DFT results

PET-MAD-S 1.6 (machine-learned potential) predicts that rhombohedral Pb5Se4Te (R-3m) (under 4 GPa) (remark: without LO-TO splitting) has a top zone-centre optical mode of 171 cm-1. r²SCAN predicts that orthorhombic Ni5Tl (Cmmm) (remark: without LO-TO splitting) has a top zone-centre optical mode of 252 cm-1. MACE-MPA-0 (machine-learned potential) gives rhombohedral Na2HfSeO6 (R-3) (remark: without LO-TO splitting) a top zone-centre optical mode of 752 cm-1. r²SCAN gives orthorhombic La2CuSbS5 (Ima2) (remark: without LO-TO splitting) a top zone-centre optical mode of 347 cm-1. PET-MAD-S 1.6 (machine-learned potential) gives orthorhombic TiWPtAl3 (Amm2) (under uniaxial strain of -2% in the [010] direction) (remark: without LO-TO splitting) a top zone-centre optical mode of 384 cm-1. PBEsol gives monoclinic Ca2ZnO2I2 (C2/m) (remark: without LO-TO splitting) a top zone-centre optical mode of 625 cm-1. PET-OMat-S (machine-learned potential) predicts that IrIn2 (I4/mcm) (remark: without LO-TO splitting) has a top zone-centre optical mode of 197 cm-1. PBEsol gives rhombohedral CaCu4P2 (R-3m) (biaxially strained by +1% in the (0001) plane, cell otherwise fixed) (remark: without LO-TO splitting) a top zone-centre optical mode of 291 cm-1. r²SCAN gives wurtzite MgSe (P63mc) (under biaxial strain of -4.5% in the (10-10) plane) (remark: without LO-TO splitting) a top zone-centre optical mode of 306 cm-1. MACE-MPA-0 (machine-learned potential) gives CsPbInCl6 (P312) (-2.4% uniaxial strain along [11-20]) (remark: without LO-TO splitting) a top zone-centre optical mode of 253 cm-1. HSE06 gives TiRu2RhAl2 (Cmmm) (remark: without LO-TO splitting) a top zone-centre optical mode of 352 cm-1. r²SCAN gives rhombohedral PdPbCl6 (R-3m) (remark: without LO-TO splitting) a top zone-centre optical mode of 321 cm-1. r²SCAN gives tetragonal Cs2CaMgBi2 (P-4m2) (remark: without LO-TO splitting) a top zone-centre optical mode of 203 cm-1. LDA gives tetragonal LaCuAl2Ga (I4mm) (remark: without LO-TO splitting) a top zone-centre optical mode of 303 cm-1. r²SCAN predicts that Cs2MoF5 (P4/mmm) (remark: not the ground state; without LO-TO splitting) has a top zone-centre optical mode of 503 cm-1. PBEsol predicts that HgBeZn2S2Se2 (P2) (+4.5% shear strain between [001] and [010]) (remark: without LO-TO splitting) has a top zone-centre optical mode of 485 cm-1. HSE06 predicts that orthorhombic TiAg (Pmma) (remark: without LO-TO splitting) has a top zone-centre optical mode of 218 cm-1. HISS gives YScIn2N4 (P4mm) (-1% biaxial strain in the (001) plane) (remark: without LO-TO splitting) a top zone-centre optical mode of 655 cm-1. PBEsol predicts that D019 Fe3Ga (remark: without LO-TO splitting) has a top zone-centre optical mode of 310 cm-1. HSE06 predicts that KICl (Cm) (remark: without LO-TO splitting) has a top zone-centre optical mode of 300 cm-1. PET-OMat-S (machine-learned potential) gives ScAlGa (Cmcm) (remark: without LO-TO splitting) a top zone-centre optical mode of 317 cm-1. PBEsol gives Ag2InAlTe4 (I-4) (remark: without LO-TO splitting) a top zone-centre optical mode of 296 cm-1. r²SCAN gives tetragonal TiZnIn2 (P4/mmm) (lattice fixed to that of ScZnIn2) (remark: doubtful: differences from other cells or methods may come from unequal k-meshes, smearings or other settings; without LO-TO splitting) a top zone-centre optical mode of 195 cm-1. PBEsol gives trigonal LuInAl2O6 (P-3m1) (remark: without LO-TO splitting) a top zone-centre optical mode of 791 cm-1. PBEsol predicts that tetragonal LiAlCl4 (I-4) (remark: without LO-TO splitting) has a top zone-centre optical mode of 480 cm-1. Measurements on LiAlCl4 (orthorhombic oP12, defect wurtz-stannite type, Pmn21) find a highest zone-centre phonon of 523 cm⁻¹ (powder, FT-Raman). PBEsol predicts that orthorhombic Cd2Sn2SSe2Te (Pmm2) (lattice fixed to that of Sn2Pb2SSe2Te) (remark: without LO-TO splitting) has a top zone-centre optical mode of 194 cm-1. HSE06 gives ScCu5 (F-43m) (remark: without LO-TO splitting) a top zone-centre optical mode of 327 cm-1. SevenNet-l3i5 (machine-learned potential) gives hexagonal Pd2Ge (remark: without LO-TO splitting) a top zone-centre optical mode of 212 cm-1. PBEsol gives rhombohedral Sr2Au3Ge (R-3m) (under biaxial strain of +1.5% in the (0001) plane) (remark: without LO-TO splitting) a top zone-centre optical mode of 151 cm-1. r2SCAN+D3(BJ) predicts that monoclinic HgPtCl6 (C2/m) (remark: without LO-TO splitting) has a top zone-centre optical mode of 337 cm-1. r²SCAN predicts that tetragonal Sn3GeO8 (P-4m2) (under 2.5 GPa) (remark: without LO-TO splitting) has a top zone-centre optical mode of 809 cm-1. SG4 gives tetragonal LiSr2BiO (P4/mmm) (remark: without LO-TO splitting) a top zone-centre optical mode of 275 cm-1.